First-principles data

crystal & symmetry & system & experiment & functional & average volume per atom [Å³ per atom] \\
\hline
monoclinic Y$_{3}$Sc$_{2}$InN$_{6}$ & Cm & - & - & PET-OMat-S (machine-learned potential) & 13.4 \\
Sr2Fe2OS2F2 & I4/mmm & -1% uniaxial strain along [100] & unstrained Sr2Fe2OS2F2 (I4/mmm): volume = 16.32 Å³/atom (293 K, diffraction) & PET-OMat-S (machine-learned potential) & 17.0 \\
orthorhombic BaCa$_{2}$Ti$_{3}$O$_{9}$ & Cmmm & - & - & MACE-MPA-0 (machine-learned potential) & 12.2 \\
orthorhombic Ni$_{2}$GaAs & Pmc2$_{1}$ & ε$_{biax}$ = +2% in the (001) plane & - & MACE-MPA-0 (machine-learned potential) & 14.1 \\
tetragonal FePd$_{6}$Au & P4/mmm & ε$_{biax}$ = +0.5% in the (110) plane & - & EAM (force field) & 14.7 \\
trigonal AuCuSn$_{2}$ & P-3m1 & ε_[1-100] = +1.5%, uniaxial & - & PET-MAD-S 1.6 (machine-learned potential) & 20.8 \\
orthorhombic Ti$_{2}$VC$_{3}$ & Immm & ε$_{biax}$ = -0.5% in the (100) plane & - & PET-OMAD-S (machine-learned potential) & 9.4 \\
monoclinic Ti$_{2}$TaVC$_{4}$ & C2/m & - & - & SevenNet-l3i5 (machine-learned potential) & 10.2 \\
tetragonal Zn$_{3}$SSe$_{2}$ & I-4m2 & ε_[001] = -3%, uniaxial & - & DFT-PBE & 22.4 \\
tetragonal BiBa$_{2}$NbO$_{6}$ & P4/mmm & - & - & DFT-PBE & 16.2 \\
rhombohedral ordered Ge$_{1.5}$Sn$_{1.5}$N$_{4}$ & R3 & - & - & DFT-PBE & 13.5 \\
monoclinic In$_{5}$AlN$_{6}$ & Cm & - & - & DFT-PBEsol & 14.6 \\
HfTi5N6 & C2/m & -0.8% uniaxial strain along [100] & - & MACE-MPA-0 (machine-learned potential) & 9.9 \\
orthorhombic Zr$_{3}$GeO$_{8}$ & Cmmm & - & Zr3GeO8 (I-42m): volume = 10.91 Å³/atom (diffraction) & MACE-MPA-0 (machine-learned potential) & 12.4 \\
TaNbCo6 & P4/mmm & -1.2% biaxial strain in the (100) plane & - & SevenNet-0 (machine-learned potential) & 12.0 \\
trigonal Ga$_{2}$AlN$_{3}$ & P3m1 & P3m1 configuration, 33% heteroatomic pairs & - & PET-OMat-S (machine-learned potential) & 11.4 \\
HfZrN2 & P4/mmm & - & - & DFT-PBEsol & 11.6 \\
eta-Hf$_{3}$N$_{2}$ & - & - & - & DFT-r2SCAN & 13.9 \\
monoclinic ordered PtPdGe$_{0.5}$Si$_{1.5}$ & Pm & - & - & DFT-r2SCAN & 15.3 \\
rhombohedral Mn$_{3}$Co$_{4}$ & R-3m & ε$_{biax}$ = -1% in the (0001) plane & - & DFT (LDA) & 9.6 \\
Y4Pd4AlBi & P4/m & +3% uniaxial strain along [100] & - & MACE-MPA-0 (machine-learned potential) & 22.8 \\
tetragonal ZrGa$_{3}$ & I4/mmm & - & volume = 17.21 Å³/atom (diffraction) & SCAN & 17.0 \\
SmVO4 & I41/amd & - & volume = 13.89 Å³/atom (diffraction) & PBE+U & 14.5 \\
trigonal WSSe & P-3m1 & - & - & PET-OMAD-S+D3(BJ) (machine-learned potential) & 17.6 \\